Compound; Space group; Theory; Remark; Formation energy [eV/atom]; observed
SrCaRu₂O₆; I4̄2m, No. 121; LAK; doubtful: it includes the strain energy of another functional's geometry; -2.13; -
Mg₂ScNbO₆; Pmm2, No. 25; SevenNet-0 (machine-learned potential); -; -2.63; -
Ni₃Cu₃Sn₂; Pm, No. 6; WC; doubtful: it includes the strain energy of another functional's geometry; -0.12; -
ordered Ge₀.₈Sn₀.₂; C2/m, No. 12; PBE; -; 0.03; -
Fe₃Co₂Ni; P3̄m1, No. 164; PBEsol; -; 0.02; -
Pt2LiIn; P4/mmm; MACE-MPA-0 (machine-learned potential); -; -0.61; -
Pd₃Au₂CuSn₂; Pmm2, No. 25; MACE-MPA-0 (machine-learned potential); -; -0.27; -
GeS₂; Pa3̄, No. 205; RPBE+D3; -; -0.02; GeS2 (P21/c): formation enthalpy -125 kJ/mol (at 298 K, by fluorine bomb calorimetry)
CaSc₂ZrO₆; P4/mmm, No. 123; PBEsol; -; -2.90; -
Pt2Te2SeS; Pm; PET-MAD-S 1.6 (machine-learned potential); -; -0.43; -
InBeN; P2₁/c, No. 14; vdW-DF2; doubtful: it includes the strain energy of another functional's geometry; -0.43; -
ordered Hf₀.₅Ti₀.₅O₂; Cm, No. 8; PBEsol; -; -3.35; HfTiO4 (orthorhombic alpha-PbO2 type, disordered, Pbcn): formation enthalpy -2034 kJ/mol, or -3.513 eV/atom (powder, 298 K, oxide-melt solution calorimetry with tabulated oxide enthalpies)
SiGeN₂F₂; Cmmm, No. 65; PBE+D3(BJ); -; -1.12; -
Ni₈In₃Bi; P6̄m2, No. 187; PBE; -; 0.02; -
InGa2AlAs4; Cm; PBE; -; -0.33; -
In₃PAs₂; Imm2, No. 44; MACE-MPA-0 (machine-learned potential); -; -0.25; -
ordered CdS₀.₆Se₀.₄; R3m, No. 160; r²SCAN; doubtful: it includes the strain energy of another functional's geometry; -0.77; -
Ba₃In₂O₅F₂; I4/mmm, No. 139; LDA; doubtful: it includes the strain energy of another functional's geometry; -2.85; -
Pb3SnO4; Imma; r²SCAN; doubtful: it includes the strain energy of another functional's geometry; -1.36; -
Mn₅CuF₁₂; Cmmm, No. 65; PBE+U; -; -2.77; -
EuNiAs; P6₃/mmc, No. 194; PBE+U; -; -0.81; -
TiWRu₂N₂; P4mm, No. 99; WC; doubtful: it includes the strain energy of another functional's geometry; -0.06; -
ordered Na₀.₅Li₀.₅Se; P6₃/mmc, No. 194; PBEsol+D3(BJ); doubtful: it includes the strain energy of another functional's geometry; -0.83; -
Li₂NiCl₄; Cmmm, No. 65; PBEsol; -; -1.36; -
Ag₂In; P6₃/mmc, No. 194; rev-vdW-DF2; -; 0.00; -
Ga₄N₃F₃; C2, No. 5; PBEsol+D3(BJ); doubtful: it includes the strain energy of another functional's geometry; -1.18; -
SnSi₂CGe₂; P3m1, No. 156; rSCAN; doubtful: it includes the strain energy of another functional's geometry; 0.38; -
MoMnB₄; Pmmm, No. 47; r²SCAN; doubtful: it includes the strain energy of another functional's geometry; -0.27; -
MgZnNBr; R3m, No. 160; PBE+D3(BJ); -; -0.69; -
KNbO3; P4mm; MACE-MPA-0 (machine-learned potential); -; -2.60; KNbO3 (orthorhombic perovskite, Amm2): formation enthalpy -1336 kJ/mol (powder, 298 K, oxide melt solution calorimetry with thermochemical cycle)
NbW₃S₇Se; Pm, No. 6; PBEsol; doubtful: it includes the strain energy of another functional's geometry; -0.93; -
TaWCrAsP₂; Cm, No. 8; LDA; -; -0.50; -